MnCoNiIn [F-43m] by SCAN -> calculated band gap 0.0 eV
BiSbSeTe<sub>2</sub> [P2/m], uniaxial [010] strain of -0.75% by r2SCAN+D3(BJ) -> lattice constant a 7.384 Å, lattice constant b 4.214 Å, lattice constant c 10.56 Å, density 6.923 g/cm³, mean distance to the nearest neighbour 2.996 Å, shortest distance from Bi to its first shell of neighbours 3.039 Å
Y2HfAs3 [P-3m1] by HSE06 -> calculated band gap 0.0 eV
Zn<sub>2</sub>PbO<sub>4</sub> [Cmmm] by PBEsol+D3(BJ) (remark: doubtful: it includes the strain energy of another functional's geometry) -> energy of formation -1.2 eV per atom
ScInY<sub>2</sub>N<sub>4</sub> [C2/m] by HISS -> bulk modulus 196 GPa
HfGe [P6<sub>3</sub>/mmc], relaxed from the NiAs structure type by r2SCAN (remark: doubtful: two programs disagree under PBEsol) -> resistivity at 300 K 26 μΩ cm [measured: HfGe (Pnma): resistivity 160 μΩ cm (polycrystal, 293 K, four-probe)]
beta-CuCNS [R3m] by PET-MAD-S 1.6 (machine-learned potential) -> volume 17 Å³ per atom [measured: CuCNS (Pbca): volume 16.53 Å³/atom (diffraction)]
Pb<sub>2</sub>CuO<sub>2</sub>F<sub>2</sub> [I4/mmm] by SevenNet-l3i5 (machine-learned potential) -> energy of formation -1.4 eV per atom